Simulation summary

Compound, Space group, System, experiment, Theory, Remark, Volume [Å³/atom]
tetragonal F1 La1 O3 Sr2, P4/nmm, -, -, r2SCAN, -, 19.3
monoclinic In1 Nb1 O4, Cc, -, In1 Nb1 O4 (P2/c): volume = 11.96 Å³/atom (diffraction), PBEsol, -, 12.2
CdAlPS, R3m, -, -, OFR2, -, 22.2
tetragonal Au1 Ge1 Zn2, P4/mmm, -, -, SCAN, -, 16.0
tetragonal B1 C1 Fe1 Nb1, P4/nmm, -, -, MACE-MPA-0 (machine-learned potential), -, 10.1
tetragonal La1 Mn1 N1 Si1, P4/nmm, -2.4% uniaxial deformation along [001], -, r2SCAN, doubtful, 15.8
monoclinic Lu6 Se5, C2/m, "biaxial ε_∥ = +1.6%, (001) plane", -, PBEsol, -, 22.8
tetragonal Co3 Cu2 Ni1, P4mm, -, -, EAM (force field), -, 11.3
triclinic Cu4 Ge1 Hg2 S4 Se4 Si1, P1, P = 2 GPa, -, MACE-MPA-0 (machine-learned potential), -, 21.2
monoclinic Be2 Cd1 S3, Cc, -, -, PBEsol, -, 17.1
SbS, P-3m1, +1% biaxial strain in the (0001) plane, -, PBEsol+D3, doubtful: it relaxed to a cell whose proportions differ from the given one's by over 8%, 24.1
rhombohedral As6 Ga7 Sb1, R3m, -, -, SevenNet-0 (machine-learned potential), -, 24.6
PbTaNbV2O11, R3m, -1% biaxial strain in the (0001) plane, -, r2SCAN, -, 15.1
orthorhombic Sb₂Se₃, -, -, volume = 26.92 Å³/atom (diffraction), HSE06+D3, -, 27.8
monoclinic S5 Se5 Sn3 Ti2, Cm, "biaxial ε_∥ = +4.5%, (001) plane", -, rev-vdW-DF2, -, 24.1
monoclinic Ca1 Fe1 Li1 O3, C2, -, -, rigid-ion Morse (force field), -, 10.7